| crystal | space group | system | method | remark | result | lab value |
|---|---|---|---|---|---|---|
| Co4PtNi4 | I4/mmm | +2.4% uniaxial strain along [100] | r²SCAN | - | electronic density of states near the Fermi level (within about 0.2 eV) 0.880 states/eV per atom; spin polarization ratio near the Fermi energy -67.67 %; maximum atom-resolved spin moment 1.977 μB; strain energy per atom 4.820 meV atom⁻¹; uniaxial stress σ (positive in tension) 5.140 GPa | - |
| tetragonal InN2Ti6Tl | #123 | - | GGA-PBEsol | doubtful: the average over energy may be far from the value at the Fermi level itself, and can even change the other way | electronic density of states near the Fermi level (within about 0.2 eV) 1.054 states/eV per atom | - |
| orthorhombic AgCuGa3Ni3 | #25 | biaxially strained by -0.75% in the (100) plane | r²SCAN | - | electronic density of states near the Fermi level (within about 0.2 eV) 0.459 states/eV per atom; strain energy per atom 0.879 meV atom⁻¹; average in-plane stress (tensile positive) -1.495 GPa | - |
| NaLiVF6 | P312 | - | vdW-DF-cx | - | electronic density of states near the Fermi level (within about 0.2 eV) 0.839 states/eV per atom; spin polarization ratio near the Fermi energy 100 %; maximum atom-resolved spin moment 0.944 μB | - |
| RuPd3Ir2Si3 | Amm2 | on the lattice of RuPd3Ni2Si3 | PBEsol+SOC | - | electronic density of states near the Fermi level (within about 0.2 eV) 0.548 states/eV per atom | - |
| tetragonal HfIr | #123 | - | r²SCAN | - | electronic density of states near the Fermi level (within about 0.2 eV) 0.690 states/eV per atom; mean magnitude of the group velocity on the Fermi surface 5.279 10⁵ m/s; G_Hill 72.05 GPa; Young's modulus (Voigt–Reuss–Hill average) 195.2 GPa; elastic stiffness constant C11 321.0 GPa; elastic stiffness constant C12 145.4 GPa | - |
| tetragonal CuPt3Rh | #107 | - | GGA-PBEsol | - | electronic density of states near the Fermi level (within about 0.2 eV) 0.720 states/eV per atom | - |
| RuGa | Immm | - | optB88-vdW | - | electronic density of states near the Fermi level (within about 0.2 eV) 0.791 states/eV per atom; mean magnitude of the group velocity on the Fermi surface 4.069 10⁵ m/s | - |
| V6PdGa | Pm-3 | - | LAK | - | electronic density of states near the Fermi level (within about 0.2 eV) 1.109 states/eV per atom; spin polarization ratio near the Fermi energy 31.46 %; maximum atom-resolved spin moment 0.321 μB | - |
| tetragonal CoPt5Zn4 | #123 | biaxially strained by -0.5% in the (001) plane | r²SCAN+rVV10 | - | electronic density of states near the Fermi level (within about 0.2 eV) 0.323 states/eV per atom; spin polarization ratio near the Fermi energy -27.64 %; maximum atom-resolved spin moment 2.238 μB | - |
| cubic Co2Np | #227 | - | HSE12s | - | electronic density of states near the Fermi level (within about 0.2 eV) 0.461 states/eV per atom | - |
| orthorhombic AlCaCo2Y | #44 | - | r²SCAN | - | electronic density of states near the Fermi level (within about 0.2 eV) 0.711 states/eV per atom; G_Hill 35.39 GPa; Young's modulus (Voigt–Reuss–Hill average) 92.95 GPa; ν_VRH 0.313; aggregate compressional wave velocity VP 5.159 km s⁻¹; polycrystalline shear wave velocity 2.690 km s⁻¹ | - |
| orthorhombic La2Pd4Pt3 | #69 | - | HSE | - | electronic density of states near the Fermi level (within about 0.2 eV) 0.311 states/eV per atom | - |
| rhombohedral Al2As3In3N2 | #160 | cell parameters taken from In3Al2N2P3 | TASK | - | electronic density of states near the Fermi level (within about 0.2 eV) 0.056 states/eV per atom | - |
| Ti2Fe2RhPtAl2 | P-4m2 | - | GGA-PBEsol | doubtful | electronic density of states near the Fermi level (within about 0.2 eV) 0.399 states/eV per atom; spin polarization ratio near the Fermi energy 3.63 %; maximum atom-resolved spin moment 0.890 μB | - |
| rhombohedral ordered Cd0.4Hg0.6S0.6Se0.4 | #166 | cell parameters taken from Cd2Pb3S3Se2 | vdW-DF | - | electronic density of states near the Fermi level (within about 0.2 eV) 0.428 states/eV per atom | - |
| AgCoCu2Al6 | P3m1 | - | DFT-LDA | - | electronic density of states near the Fermi level (within about 0.2 eV) 0.202 states/eV per atom | - |
| orthorhombic B4NbZr2 | #71 | cell parameters taken from Ti2NbB4 | DFT-LDA | - | electronic density of states near the Fermi level (within about 0.2 eV) 0.325 states/eV per atom | - |
| tetragonal InSb2Zn2 | #139 | - | HSE | - | electronic density of states near the Fermi level (within about 0.2 eV) 0.287 states/eV per atom | - |
| orthorhombic C5Si3W2 | #44 | ε_[010] = -3%, uniaxial | r²SCAN | - | electronic density of states near the Fermi level (within about 0.2 eV) 0.374 states/eV per atom; strain energy per atom 10.30 meV atom⁻¹; uniaxial stress σ (positive in tension) -9.679 GPa | - |
| Fe3CoN4 | P-43m | - | PBEsol+SOC | - | electronic density of states near the Fermi level (within about 0.2 eV) 0.545 states/eV per atom | - |
| cubic lanthanum ferrite | - | - | rev-vdW-DF2 | - | electronic density of states near the Fermi level (within about 0.2 eV) 0.544 states/eV per atom; spin polarization ratio near the Fermi energy -67.66 %; maximum atom-resolved spin moment 2.365 μB | LaFeO3 (orthorhombic perovskite, Pnma): ordered moment 3.9 μB (for Fe) |
| V2TaGe6 | C222 | on the lattice of Hf2TaGe6 | AM05 | - | electronic density of states near the Fermi level (within about 0.2 eV) 0.597 states/eV per atom | - |
| SrAu2Ga2 | P4/nmm | at 4 GPa | HSEsol+SOC | - | electronic density of states near the Fermi level (within about 0.2 eV) 0.342 states/eV per atom | - |
| tetragonal GeHfTa | #129 | at p = 2.5 GPa | r²SCAN | - | electronic density of states near the Fermi level (within about 0.2 eV) 0.325 states/eV per atom | - |
| TiFeNiGa | F-43m | - | HSE | not the ground state; doubtful | electronic density of states near the Fermi level (within about 0.2 eV) 0.310 states/eV per atom; spin polarization ratio near the Fermi energy 21.90 %; maximum atom-resolved spin moment 1.761 μB | - |
| hexagonal As2NiW | #194 | cell parameters taken from NiWP2 | r²SCAN+rVV10 | - | electronic density of states near the Fermi level (within about 0.2 eV) 0.229 states/eV per atom | - |
| cubic CrMnMo2 | #225 | - | SOGGA11 | - | electronic density of states near the Fermi level (within about 0.2 eV) 1.099 states/eV per atom; mean magnitude of the group velocity on the Fermi surface 3.012 10⁵ m/s; Young's modulus (Voigt–Reuss–Hill average) 232.5 GPa; elastic stiffness constant C11 374.4 GPa; elastic stiffness constant C12 164.4 GPa; elastic stiffness constant C44 76.87 GPa | - |
| trigonal Fe2Mn3Pd | #156 | - | GGA-PBEsol | not the ground state; doubtful | electronic density of states near the Fermi level (within about 0.2 eV) 1.202 states/eV per atom; spin polarization ratio near the Fermi energy -1.30 %; G_Hill 130.3 GPa; Young's modulus (Voigt–Reuss–Hill average) 326.0 GPa; elastic stiffness constant C11 444.4 GPa; elastic stiffness constant C12 135.5 GPa | - |
| orthorhombic copper peroxide | #63 | - | DFT-LDA | - | electronic density of states near the Fermi level (within about 0.2 eV) 0.917 states/eV per atom | - |
| NbMn2Te6 | C2/m | +1.6% biaxial strain in the (010) plane | r²SCAN+rVV10 | - | electronic density of states near the Fermi level (within about 0.2 eV) 0.601 states/eV per atom; spin polarization ratio near the Fermi energy 6.12 %; maximum atom-resolved spin moment 3.400 μB | - |
| tetragonal CoPd2Pt | #119 | - | HSE | - | electronic density of states near the Fermi level (within about 0.2 eV) 0.647 states/eV per atom; spin polarization ratio near the Fermi energy -50.86 %; maximum atom-resolved spin moment 2.602 μB | - |